How well do first-principles methods describe C16H18O8Zn (C2)?

### Volume
| source | value | notes |
|---|---|---|
| r2SCAN+rVV10 | 8.81 Å³/atom | calculated |
| lab | 9.50 Å³/atom | 296 K, diffraction |